Calculated properties

## WZ indium arsenide, $\mathrm{Al_{In}}$ center, with 5.56% aluminum
r²SCAN results
calculated widest gap near the Fermi level: 0.260 eV
calculated gap between filled and empty levels: 0.260 eV
lab value: InAs (wurtzite, P63mc): band gap 0.48 eV (nanostructure, 10 K, polarized photocurrent spectroscopy)

## HgCa$_2$I$_4$ (R$\bar{3}$m, #166), $\mathrm{Zn_{Hg}}$ center, 1 of 4 replaced
DD-r2SCANH+SOC results
calculated widest gap near the Fermi level: 3.638 eV
calculated gap between filled and empty levels: 3.638 eV

## AlB$_2$N$_3$, $\mathrm{O_{N}}$ center in a sheet, with 16.7% oxygen
HSE results
calculated widest gap near the Fermi level: 2.151 eV
calculated gap between filled and empty levels: 1.850 eV
net spin moment of the cell: 1 μB
largest spin moment on one atom: 0.118 μB

## SnPb$_5$S$_5$Se (P3m1, #156), $\mathrm{Ge_{Sn}}$ center, 1 of 4 replaced
HSE results
calculated widest gap near the Fermi level: 0.760 eV
calculated gap between filled and empty levels: 0.760 eV

## Sn$_3$TiS$_6$Se$_2$ (R$\bar{3}$m, #166), neutral $\mathrm{Li_{i}}$ center, 24-atom supercell
LDA results
calculated widest gap near the Fermi level: 0.232 eV
calculated gap between filled and empty levels: 0.000 eV

## Ti$_2$HfO$_6$ (Cm, #8)
DD-RSH-CAM results
calculated widest gap near the Fermi level: 5.096 eV
calculated gap between filled and empty levels: 5.096 eV

## Al$_6$NAsSb$_4$ (C2, #5)
HSE results
calculated widest gap near the Fermi level: 0.347 eV
calculated gap between filled and empty levels: 0.347 eV

## InGaZnO4 (R3m)
r2SCAN+D4 results
calculated widest gap near the Fermi level: 1.723 eV
calculated gap between filled and empty levels: 1.723 eV
lab value: InGaZnO4 (R-3m): band gap 3.27 eV (powder, optical gap)

## Pt$_3$Rb$_2$S$_4$ (Fmmm, #69), neutral $\mathrm{S_{i}}$ center, 36-atom supercell
GW (G₀W₀@r2SCAN) results
calculated widest gap near the Fermi level: 2.269 eV
calculated gap between filled and empty levels: 2.269 eV

## Sn$_5$SrTe$_6$ (C2/m, #12), $\mathrm{Ga_{Sn}}$ center (site 3 of 3), 1 of 15 replaced
HSE results
calculated widest gap near the Fermi level: 0.713 eV
calculated gap between filled and empty levels: 0.000 eV

## AlGa$_2$InP$_4$ (I$\bar{4}$, #82), $\mathrm{Sn_{Al}}$ center, 1 of 5 replaced
HSE results
calculated widest gap near the Fermi level: 2.156 eV
calculated gap between filled and empty levels: 0.000 eV

## Ag$_2$SbBS$_4$ (Pmn2$_1$, #31), neutral $\mathrm{Va_{Sb}}$ center, 32-atom supercell
r²SCAN results
calculated widest gap near the Fermi level: 1.218 eV
calculated gap between filled and empty levels: 0.000 eV

## Al$_5$Ga$_2$InAs$_8$ (Cm, #8)
TASK results
calculated widest gap near the Fermi level: 2.008 eV
calculated gap between filled and empty levels: 2.008 eV

## H$_2$CuFe$_2$As$_2$O$_{10}$ (P$\bar{1}$, #2), $\mathrm{Sb_{As}}$ center, 1 of 4 replaced
HSE results
remark: not the ground state; doubtful
calculated widest gap near the Fermi level: 3.466 eV
calculated gap between filled and empty levels: 3.466 eV
net spin moment of the cell: 20 μB
largest spin moment on one atom: 4.262 μB

## double perovskite strontium aluminum tantalate (Fm$\bar{3}$m, #225), $\mathrm{Cu_{Ta}}$ center, 1 of 4 replaced
GGA-PBEsol results
calculated widest gap near the Fermi level: 3.451 eV
calculated gap between filled and empty levels: 0.000 eV

## BaBS$_3$ (P1, #1), $\mathrm{Y_{Ba}}$ center (10-fold site), 1 of 6 replaced
AM05 results
remark: doubtful: the moment doesn't fit the electron count, so bands are partly filled on this k-mesh
calculated widest gap near the Fermi level: 1.443 eV
calculated gap between filled and empty levels: 0.000 eV

## Al$_3$In$_2$As$_3$Sb$_2$ (Imm2, #44), neutral $\mathrm{Va_{Sb}}$ center (next to 4 In), 50-atom supercell
HSE results
calculated widest gap near the Fermi level: 1.157 eV
calculated gap between filled and empty levels: 0.000 eV

## cubic CaSiO3 perovskite (Pm-3m), Y substituting for Ca, 12.5% Y
r2SCAN+D3(BJ)-ATM results
remark: doubtful: the cell's symmetry or starting geometry may have kept it from a lower structure
calculated widest gap near the Fermi level: 4.828 eV

## lithium indium diphosphate (P2$_1$, #4), neutral $\mathrm{Va_{O}}$ center (site 2 of 7), 44-atom supercell
HSE results
calculated widest gap near the Fermi level: 5.257 eV
calculated gap between filled and empty levels: 5.257 eV

## Cs2NiBrCl5 (I4mm)
HSE results
calculated widest gap near the Fermi level: 4.747 eV
calculated gap between filled and empty levels: 1.527 eV

## Cd$_2$Mg$_2$CsAs$_3$ (Pmmm, #47)
DD-r2SCANH results
calculated widest gap near the Fermi level: 1.603 eV
calculated gap between filled and empty levels: 1.603 eV

## Ti$_2$HfSiO$_8$ (P2, #3)
TASK results
calculated widest gap near the Fermi level: 3.428 eV
calculated gap between filled and empty levels: 3.428 eV

## HgZn6Te7 (P1), neutral Te vacancy (site 5 of 7), 28-atom cell
HSE results
calculated widest gap near the Fermi level: 1.899 eV
calculated gap between filled and empty levels: 1.899 eV

## hafnium trisulfide (P2$_1$/m, #11)
rev-vdW-DF2 results
calculated widest gap near the Fermi level: 1.059 eV
calculated gap between filled and empty levels: 1.059 eV
lab value: optical gap 2.8 eV (ZrSe3 type, optical absorption)